PET-OMat-S (machine-learned potential) gives CuNiAuZn (F-43m, #216) a formation energy of -0.07 eV/atom.
WC predicts that Ti2VC2N (I4mm, #107) (remark: doubtful: it includes the strain energy of another functional's geometry) has a formation energy of -1.23 eV/atom.
MACE-MPA-0 (machine-learned potential) gives Ir2NiCuAl8 (C222) a formation energy of -0.53 eV/atom.
r²SCAN gives Pt4SiPb3 (Pm, #6) a formation energy of -0.31 eV/atom.
LAK gives La2AgCuSb4 (P-4m2) (remark: doubtful: it includes the strain energy of another functional's geometry) a formation energy of -0.73 eV/atom.
rev-vdW-DF2 gives Hf2SSe2Te (P3m1) a formation energy of -1.36 eV/atom.
PET-OMat-S (machine-learned potential) gives MnFe2CoPt2 (P2/m) a formation energy of -0.14 eV/atom.
PET-OMat-S (machine-learned potential) gives CuTiS2 (P-3m1, #164) a formation energy of -0.89 eV/atom.
GGA-PBE gives MgPb2S2Se (Imm2, #44) a formation energy of -0.77 eV/atom.
rev-vdW-DF2 gives InB2Sb3 (P3m1, #156) (remark: doubtful: it includes the strain energy of another functional's geometry) a formation energy of 0.43 eV/atom.
WC gives B20 RuGe (remark: doubtful: it includes the strain energy of another functional's geometry) a formation energy of -0.27 eV/atom.
WC gives alpha-GeTe (R3m) a formation energy of -0.12 eV/atom. When it is measured, the formation enthalpy is -49.5 kJ/mol, or -0.2565 eV/atom (powder, 298 K).
MACE-MPA-0 (machine-learned potential) predicts that GeSn3O8 (Pmmm, #47) has a formation energy of -1.77 eV/atom.
revPBE+D3(BJ) gives LiMgSn (P63/mmc, #194) (remark: doubtful: it includes the strain energy of another functional's geometry) a formation energy of -0.26 eV/atom.
GGA-PBEsol predicts that Ag3Cu3Sn2 (Pmm2, #25) (remark: doubtful: it includes the strain energy of another functional's geometry) has a formation energy of 0.04 eV/atom.
LAK gives ScBi2AlO6 (R3) (remark: doubtful: it includes the strain energy of another functional's geometry) a formation energy of -2.46 eV/atom.
PET-OMAD-S (machine-learned potential) predicts that AlB2N3 (P3m1, #156) (remark: doubtful: it includes the strain energy of another functional's geometry) has a formation energy of -0.74 eV/atom.
r²SCAN predicts that Hf3SiNb2N6 (P-3m1, #164) has a formation energy of -1.28 eV/atom.
DFT-LDA predicts that Ge2Ga2O5 (P-3m1) (remark: doubtful: it includes the strain energy of another functional's geometry) has a formation energy of -1.39 eV/atom.
DFT-LDA predicts that B2NAs (P-6m2, #187) has a formation energy of 0.55 eV/atom.
r²SCAN gives Li2MgSb (P63/mmc) a formation energy of -0.40 eV/atom.
GGA-PBEsol gives Hf2Sn2S7Se (Cm, #8) a formation energy of -0.94 eV/atom.
RPBE predicts that Al4TiC4 (P-3m1, #164) (remark: doubtful: it includes the strain energy of another functional's geometry) has a formation energy of -0.27 eV/atom.
PET-OMat-S (machine-learned potential) gives Fe7Ni (Cmmm, #65) a formation energy of 0.00 eV/atom.
MACE-MPA-0 (machine-learned potential) gives CdMgSSe (P3m1, #156) a formation energy of -0.97 eV/atom.
GGA-PBE predicts that NaBiZr2O6 (P4mm) (remark: doubtful) has a formation energy of -2.50 eV/atom.
GGA-PBE predicts that hafnium silicate (I-4m2, #119) has a formation energy of -2.93 eV/atom. Experimentally, HfSiO4 (I41/amd) has a formation enthalpy of -2050 kJ/mol (powder, 298 K, drop solution calorimetry).
MACE-MPA-0 (machine-learned potential) gives Al2ZrO5 (Cmcm, #63) a formation energy of -3.24 eV/atom.
DFT-LDA gives GaNbP2I2 (P2/m, #10) (remark: doubtful: it includes the strain energy of another functional's geometry) a formation energy of -0.29 eV/atom.
GGA-PBEsol predicts that KScHf2O6 (I-42m, #121) (remark: doubtful) has a formation energy of -3.14 eV/atom.
rev-vdW-DF2 gives Sn5C4Ge (P3m1, #156) a formation energy of 0.76 eV/atom.
PBE+rVV10L predicts that WMo3S2Se6 (P3m1, #156) (remark: doubtful: it includes the strain energy of another functional's geometry) has a formation energy of -0.71 eV/atom.